{"compound": "GaFe", "space_group": "Pm-3m", "measured": "GaFe (R-3m): volume = 13.33 Å³/atom (diffraction)", "method": "PBEsol", "volume [Å³ per atom]": 12}
{"compound": "SnPb5S3TeSe2", "space_group": "Cm, #8", "method": "HLE17", "calculated smallest direct gap [eV]": 1.202}